Calculated properties

Na3Cs3O2Br2 [Fmmm] / DFT-PBE / calculated E_gap: 1.0 eV
CoBaF4 [Cmc21] / DFT (r2SCAN) / maximum spin magnetic moment on a single atom: 2.740 μ_B [experiment: ordered moment 3.4 μB (for Co, 4.7 K)]
WS2, 2D sheet, both in-plane lattice constants changed by +3% / MS2 / strain energy per atom: 28.86 meV atom⁻¹ / average in-plane stress (tensile positive): 5.127 N/m
ordered NaI0.75Cl0.25 [Pm-3m] / LAK / calculated E_gap: 4.6 eV
Zr2Hf2CN2 [R3m], biaxially strained by -0.75% in the (0001) plane / rSCAN / D(E) averaged from about 0.2 eV below to about 0.2 eV above EF: 0.408 states/eV per atom
rhombohedral FeLaO3, antiferromagnetic order between adjacent (0001) planes / DFT-PBE / maximum spin magnetic moment on a single atom: 3.731 μ_B [experiment: FeLaO3 (orthorhombic perovskite, Pnma): ordered moment 4.4 μB (for Fe, neutron diffraction)]
HfZrPb2O6 [P4/mmm] / SevenNet-0 (machine-learned potential) / formation energy from the elements: -2.5 eV/atom
ordered Cd0.75Hg0.25S [P3m1], +2% uniaxial strain parallel to [11-20] / DFT (r2SCAN) / average volume per atom: 26 Å3/atom
Mo2WHfN4 [P3m1], under 7.5 GPa pressure / MS2 / D(E) averaged from about 0.2 eV below to about 0.2 eV above EF: 0.341 states/eV per atom
Mo2SbS2 [P21/m], biaxially strained by -2% in the (001) plane / CHGNet 0.3.0 (machine-learned potential) / average volume per atom: 19 Å3/atom [experiment: unstrained Mo2SbS2 (P21/m): volume 18.68 Å³/atom (diffraction)]
CuBO2 [P21/c] / DFT (r2SCAN) / ⟨dNN⟩ (Cu site, 4-fold coordination): 2.110 Å
Ge3N4 [I-43d] / SevenNet-l3i5 (machine-learned potential) / average volume per atom: 12 Å3/atom